LDA predicts that a Cd atom occupying a Mo lattice site in Chevrel-phase Mo$_{3}$Se$_{4}$ (1 of 12 replaced) (remark: doubtful: it includes the strain energy of another functional's geometry) has a substitution energy of 1.76 eV. In experiments on undoped CuGaTe2 (chalcopyrite, I-42d), the band gap is 1.24 eV. evGW0@r2SCAN gives a Fe atom occupying a Cu lattice site in chalcopyrite CuGaTe$_{2}$ (I-42d) (1 of 8 replaced) (remark: doubtful) a computed width of the largest electronic gap close to E$_{F}$ of 0.549 eV and a computed E$_{LUMO}$ − E$_{HOMO}$ of 0.085 eV. r²SCAN predicts that a Cd atom occupying a Ga lattice site (site 3 of 4) in ordered GaP$_{0.125}$As$_{0.875}$ (P2) (1 of 16 replaced) (remark: doubtful) has a substitution energy of 1.23 eV. mBEEF predicts that the (10-10) surface plane of Mg$_{6}$ZnIn$_{2}$ intermetallic (P-62m) (t$_{film}$ = 14.0 Å) (remark: doubtful: it includes the strain energy of another functional's geometry) has a surface energy per unit area of 0.68 J m-2. r2SCAN+SOC gives a neutral H interstitial in In3AlSb4 (P-1) (32-atom cell) a N(E) within ~0.4 eV of E$_{F}$ of 0.488 states/eV per atom. r²SCAN gives Mg$_{2}$Pd$_{4}$Sn$_{3}$ intermetallic (C2/m) a N(E) within ~0.2 eV of E$_{F}$ of 0.336 states/eV per atom. r2SCAN+SOC gives the (10-10) surface plane of Ca$_{3}$PdIn$_{3}$Ge$_{2}$ (calcium palladium indium germanide) (P-62m) (t$_{film}$ = 18.9 Å) (remark: doubtful) a N(E) within ~0.2 eV of E$_{F}$ of 0.406 states/eV per atom. r²SCAN predicts that Hf$_{2}$TiRh$_{3}$ intermetallic (P4/mmm) has a cell volume per atom of 16.3 A^3/atom. GGA-PBEsol predicts that a neutral vacant Te site (site 3 of 3) in Cu$_{2}$GeTe$_{3}$ (Fdd2) (vs. pure elements, 24 atoms/cell) has a formation enthalpy of 1.41 eV. HISS predicts that a Sc atom occupying an Ag lattice site in AgInSe$_{2}$ (silver indium selenide) (R-3m) (1 of 7 replaced) has a N(E) within ~0.4 eV of E$_{F}$ of 0.142 states/eV per atom. r²SCAN predicts that the (110) surface of Ca2PtAu (P4/mmm) (7.4 Å film) has a mean NN distance of 2.972 Å, a film thickness t from the outermost nuclear positions of 5.038 Å and a closest atom–atom distance of 2.856 Å. r2SCAN+D4 gives LaH2Cl (R-3m) a m$_{h}$* (harmonic average over directions) of 0.517 m₀. GGA-PBEsol predicts that the (100) Ag$_{2}$H$_{2}$F$_{5}$ surface (Immm) (t$_{film}$ = 5.3 Å) has a work function Φ of 6.86 eV. GGA-PBEsol predicts that ZrPt$_{4}$Hg$_{4}$ intermetallic (I4/mmm) has a formation enthalpy of -0.08 eV/atom. HSE predicts that the (100) surface of BaIr2As2 (I4/mmm) (4.0 Å film) has a N(E) within ~0.2 eV of E$_{F}$ of 0.736 states/eV per atom. r2SCAN+rVV10 gives a neutral vacant S site in β-CoSO$_{4}$ (supercell size: 48 atoms) (remark: not the ground state) a total spin moment per cell of 26 Bohr magnetons and a maximum spin magnetic moment on a single atom of 2.697 Bohr magnetons. DD-RSH-CAM gives Ge substituting for B in BaBOF3 (P21/c) (1 in 8) (remark: doubtful) a computed width of the largest electronic gap close to E$_{F}$ of 5.206 eV. PET-MAD-S 1.6 (machine-learned potential) predicts that Mg substituting for Sc (site 4 of 4) in Sc4GaAl3N8 (Cm) (1 in 8) has a substitution energy of 3.11 eV. GGA-PBEsol gives the (311) Cu3Au-type Pd$_{3}$Sn surface (t$_{film}$ = 3.6 Å) a surface energy per unit area of 1.68 J m-2. PBEsol+D3(BJ) gives the (001) surface plane of LaAl$_{3}$O$_{6}$ (lanthanum aluminum oxide) (C2/c) (t$_{film}$ = 5.4 Å) an ionization potential (IP) of 5.26 eV. HSE gives Re substituting for Al in AlSb (F-43m) (1 in 16) (remark: doubtful: it includes the strain energy of another functional's geometry) a substitution energy of 3.94 eV. r2SCAN+SOC predicts that a neutral interstitial C atom in La$_{3}$SnO$_{2}$ (lanthanum tin oxide) (I4/mmm) (supercell size: 30 atoms) has a N(E) within ~0.4 eV of E$_{F}$ of 0.310 states/eV per atom. HSE predicts that the (10-10) surface plane of Hg$_{2}$NbF$_{6}$ (mercury niobium fluoride) (P-31m) (t$_{film}$ = 4.3 Å) has a computed E$_{gap}$ of 0.00 eV. As measured, bulk AgGaTe2 (I-42d) has a band gap of 1.36 eV. HSE predicts that the (11-20) surface plane of AgGaTe$_{2}$ (silver gallium telluride) (R3m) (t$_{film}$ = 8.9 Å) has a computed lowest direct band-gap energy E$_{dir}$ of 1.401 eV. r²SCAN gives a neutral vacant In site (next to 4 P) in ordered InP$_{0.75}$As$_{0.25}$ (Pmm2) (vs. pure elements, 32 atoms/cell) a formation enthalpy of 4.75 eV. HSE gives the (11-20) ordered In$_{0.75}$Al$_{0.25}$As surface (P3m1) (t$_{film}$ = 4.2 Å) a computed E$_{gap}$ of 2.55 eV. HSE gives La substituting for Ba (next to 4 Cl and 2 Si) in Ba4SiCl4 (C2/m) (1 in 12) (remark: doubtful: it includes the strain energy of another functional's geometry) a substitution energy of 0.53 eV. r²SCAN gives the (11-20) surface plane of Cs$_{5}$CuBi$_{2}$ intermetallic (R-3m) (t$_{film}$ = 12.9 Å) a surface energy per unit area of 0.22 J m-2. r²SCAN predicts that Cd3Zn3Se5Te (P3m1) has a unit-cell edge length a of 4.214 Å and a c-axis lattice parameter of 20.85 Å. HSE12 gives Ti2Ir2SiGe (Pmn21) a cell volume per atom of 14.6 A^3/atom. r2SCAN+D3(BJ) predicts that the (100) surface plane of LaIr$_{2}$GaGe (lanthanum iridium gallium germanide) (P4/nmm) (t$_{film}$ = 6.3 Å) has a work function Φ of 3.92 eV. MS0 predicts that MgY$_{2}$HfO$_{6}$ (magnesium yttrium hafnium oxide) (P2$_{1}$/c) (remark: doubtful: it includes the strain energy of another functional's geometry) has a formation enthalpy of -3.62 eV/atom.